{"compound": "Cu2ZnSi", "space_group": "I4/mmm", "system": "no spin", "method": "r2SCAN", "calculated band-gap energy [eV]": 0.00}
{"compound": "NbCu₂NaS₄", "space_group": "Ama2", "method": "HSE06", "calculated band-gap energy [eV]": 2.69}
{"compound": "Co₂Y", "space_group": "Cmcm", "observed": "Co2Y (Fd-3m): band gap = 0 eV (a metal, no gap)", "method": "PBE", "calculated band-gap energy [eV]": 0.00}
{"compound": "orthorhombic AlDyO₃", "method": "HSE06", "remark": "4f levels left out", "calculated band-gap energy [eV]": 7.50}
{"compound": "PbCl₂", "space_group": "Pca2₁", "observed": "PbCl2 (orthorhombic, Pnma): band gap = 4.86 eV (5 K, from n=1 and n=2 excitons, assumed hydrogenic, exciton series)", "method": "HSE06", "calculated band-gap energy [eV]": 4.14}
{"compound": "CsCl", "space_group": "Amm2", "observed": "CsCl (CsCl type, Pm-3m): band gap = 8.3 eV (mostly low-temperature values)", "method": "HSE06", "calculated band-gap energy [eV]": 6.26}
{"compound": "Co₂O₃", "space_group": "C2/m", "observed": "Co2O3 (phase not stated): band gap = 1.8 eV (approximate value)", "method": "r²SCAN+U+rVV10", "calculated band-gap energy [eV]": 1.75}
{"compound": "Bi₂Ge₃Te₆", "space_group": "R3m", "observed": "Bi2Ge3Te6 (R-3m): band gap = 0.24 eV (0 K)", "method": "HSE06", "calculated band-gap energy [eV]": 0.49}
{"compound": "WTl₂O₄", "space_group": "Fd-3m", "method": "r²SCANh", "calculated band-gap energy [eV]": 2.61}
{"compound": "B₂O₃", "space_group": "Fdd2", "observed": "B2O3 (α, hexagonal, P3121): band gap = 9.0 eV", "method": "HSE06", "calculated band-gap energy [eV]": 8.00}
{"compound": "CoCa₄O₅", "space_group": "R-3m", "method": "r²SCAN+U+rVV10", "calculated band-gap energy [eV]": 3.21}
{"compound": "Ba2(C2O4)F2", "space_group": "C2/m", "method": "HSE06", "calculated band-gap energy [eV]": 5.23}
{"compound": "AuLiI₄", "space_group": "P-1", "method": "HSE06", "calculated band-gap energy [eV]": 1.56}
{"compound": "CsAgSe", "space_group": "I4/mmm", "method": "HSE06", "calculated band-gap energy [eV]": 2.40}
{"compound": "Pb₃C₂O₆F₂", "space_group": "C2/m", "method": "r²SCAN+rVV10", "calculated band-gap energy [eV]": 3.98}
{"compound": "cubic CoO", "space_group": "Fm-3m", "method": "r²SCAN+U", "calculated band-gap energy [eV]": 2.66}